Relaxed structures from a DFT study of Ba on W's site in WSe2 (P63/mmc)

They can include metastable forms and reference structures, such as a clean host or a free molecule. Learned potentials proposed many of the starting structures, and made any amorphous part.

A periodic cell (BaSe36W17, charge +2), relaxed in DD-RSH-CAM with forces of up to 0.16 eV/Å left:
54
Lattice="9.9001 0 0 4.95 8.5737 0 0 0 13.1509" pbc="T T T"
Se 2.242 0.642 1.454
Se 7.663 0.619 1.459
Se 9.928 4.47 1.467
Se 4.955 0.926 1.605
Se 11.522 6.7 1.607
Se 3.268 3.788 1.732
Se 8.294 6.695 1.661
Se 6.634 3.778 1.756
Se 4.941 6.715 1.759
Ba 9.89 1.882 2.508
W 3.438 1.837 3.379
W 6.442 1.827 3.381
W 4.926 4.743 3.374
W 8.25 4.894 3.357
W 11.566 4.913 3.37
W 13.051 7.524 3.377
W 6.719 7.554 3.357
W 9.909 7.63 3.355
Se 1.725 0.908 4.901
Se 8.177 0.908 4.887
Se 9.904 3.896 4.899
Se 3.249 3.782 4.984
Se 6.642 3.79 4.972
Se 4.952 6.71 4.97
Se 4.946 0.919 5.101
Se 8.286 6.686 5.058
Se 11.516 6.681 5.094
Se 3.295 1.9 8.201
Se 6.604 1.897 8.2
Se 9.899 1.905 8.209
Se 4.948 4.761 8.189
Se 8.257 4.756 8.196
Se 11.543 4.758 8.198
Se 6.601 7.63 8.2
Se 9.898 7.622 8.205
Se 13.196 7.626 8.199
W 1.653 0.959 9.842
W 4.956 0.961 9.831
W 8.259 0.955 9.839
W 3.309 3.816 9.824
W 6.603 3.815 9.822
W 9.905 3.818 9.839
W 4.955 6.673 9.821
W 8.256 6.669 9.826
W 11.554 6.67 9.828
Se 3.306 1.913 11.467
Se 6.597 1.911 11.464
Se 9.899 1.905 11.482
Se 4.951 4.763 11.463
Se 8.239 4.765 11.463
Se 11.557 4.766 11.463
Se 6.596 7.609 11.463
Se 9.898 7.617 11.465
Se 13.203 7.611 11.463
